DFT results

At the LDA level, half-Heusler MgPdSb in F-43m shows a volume of 19.9 Å³ per atom.
At the r2SCAN level, NbTiC in P3m1 shows a density of 6.246 g/cm³, a mean distance to the nearest neighbour of 2.153 Å, a lattice constant a of 3.083 Å, a lattice constant c of 4.934 Å and a mean distance from the Nb site to its 3 nearest neighbours of 2.187 Å.
According to PBEsol, cobalt monoboride in Pnma has a bulk modulus of 332 GPa.
At the PBEsol level, rock-salt ZrC in Fm-3m shows a density of states within about 0.4 eV of the Fermi level of 0.152 states/eV per atom, a shear modulus (Hill average) of 171.4 GPa, a Young's modulus (Hill average) of 414.2 GPa, an elastic constant C11 of 501.0 GPa, an elastic constant C12 of 104.7 GPa and an elastic constant C44 of 155.5 GPa. As measured, it has a shear modulus of 178 GPa (B1, 300 K), a Young's modulus of 400 GPa (ceramic, typical value), a C11 of 472 GPa (rock salt, single crystal), a C12 of 100 GPa (roughly, at room temperature, from phonon dispersion curves) and a C44 of 159.3 GPa (cubic, single crystal, 298 K).
At the PET-OMAD-S (machine-learned potential) level, body-centered cubic sodium (body-centred cubic before optimization) shows a volume of 36.2 Å³ per atom. In the lab, it shows a volume of 37.98 Å³/atom (78 K, diffraction).
At the PBEsol level, B3 beryllium telluride (biaxial ε$_{∥}$ = +2.4%, (110) plane) (remark: without LO-TO splitting) shows a top optical phonon of 460 cm⁻¹. Experimentally, BeTe (F-43m) has a highest zone-centre phonon of 461 cm⁻¹ (film, Raman scattering).
According to PET-OMAD-S (machine-learned potential), perovskite-type Sc$_{3}$BIn has a shear modulus (Hill average) of 47.11 GPa, a Young's modulus (Hill average) of 116.9 GPa, an elastic constant C11 of 156.8 GPa, an elastic constant C12 of 34.24 GPa, an elastic constant C44 of 39.45 GPa and a Poisson's ratio (Hill average) of 0.241.
At the PET-OMAD-S (machine-learned potential) level, magnesium germanium nitride in P3m1 shows an elastic constant C44 of 48.57 GPa, a Poisson's ratio (Hill average) of 0.294, a longitudinal speed of sound in a polycrystal of 7.176 km/s, a transverse speed of sound in a polycrystal of 3.877 km/s and an elastic Debye temperature of 562.9 K.
According to r2SCAN+rVV10, Sc2GaC2 in I4/mmm has an energy of formation of -0.55 eV per atom.
According to PW91, rock-salt lanthanum antimonide has a density of states within about 0.4 eV of the Fermi level of 0.179 states/eV per atom.
According to MACE-MPA-0 (machine-learned potential), RuNiSi4 in P4/mmm (remark: doubtful: it relaxed to a cell whose proportions differ from the given one's by over 8%) has a volume of 14.4 Å³ per atom.
At the WC level, TlSe-type thallium indium ditelluride (using the TlInSe$_{2}$ cell parameters) shows a density of states within about 0.2 eV of the Fermi level of 0.029 states/eV per atom.
At the PBEsol level, CaMo2As2 in I4/mmm shows a density of states within about 0.2 eV of the Fermi level of 0.703 states/eV per atom.
At the RPBE level, tin triphosphide in R$\bar{3}$m shows a density of states within about 0.2 eV of the Fermi level of 0.238 states/eV per atom.
At the HSE06@PBE level, AlBN$_{2}$ in Cm shows a calculated band gap of 4.23 eV.
According to rev-vdW-DF2, AlInO$_{3}$ in R3m (biaxial ε$_{∥}$ = -1%, (0001) plane) has a volume of 10.9 Å³ per atom.
According to r2SCAN, Sb$_{3}$AlP$_{4}$ in P$\bar{4}$m2 has a calculated band gap of 0.00 eV.
According to PBEsol, ordered Mg$_{0.5}$Zn$_{0.5}$Te in P$\bar{4}$m2 (biaxial ε$_{∥}$ = +0.5%, (001) plane) (remark: without LO-TO splitting) has a top optical phonon of 272 cm⁻¹.
According to rev-vdW-DF2, B2 OsHf has a Poisson's ratio (Hill average) of 0.270, a longitudinal speed of sound in a polycrystal of 4.695 km/s, a transverse speed of sound in a polycrystal of 2.635 km/s and an elastic Debye temperature of 339.3 K.
According to revPBE, cubic ReO3 in Pm-3m (at 5 GPa) has a volume of 13.3 Å³ per atom. In the lab, ReO3 (Pm-3m) at ambient pressure shows a volume of 13.02 Å³/atom (diffraction).
According to PBEsol, TiSiC2 in P-4m2 (-2.4% biaxial strain in the (110) plane, other dimensions held) has a mean distance to the nearest neighbour of 1.905 Å, a shortest distance from C to its first shell of neighbours of 1.878 Å and a longest distance from C to its first shell of neighbours of 1.986 Å.
According to mBJ, zircon-type lutetium phosphate in I4$_{1}$/amd has a calculated band gap of 8.39 eV. Experiment gives it a band gap of 8.27 eV (approximate value).
At the PBEsol level, diamond cubic silicon in Fd$\bar{3}$m (external pressure of 4 GPa) shows a Poisson's ratio (Hill average) of 0.262, a longitudinal speed of sound in a polycrystal of 8.944 km/s, a transverse speed of sound in a polycrystal of 5.080 km/s and an elastic Debye temperature of 627.2 K. Experimentally, Si (Fd-3m) at ambient pressure has a Poisson's ratio of 0.22 (polycrystal, polysilicon), a longitudinal speed of sound of 9.04 km/s and a transverse speed of sound of 5.34 km/s. Experimentally, Si (diamond, Fd-3m) at ambient pressure has a Debye temperature of 650 K.
According to PBEsol, TiAl$_{2}$ in Immm (using the Al$_{2}$Cu cell parameters) has a calculated band gap of 0.00 eV.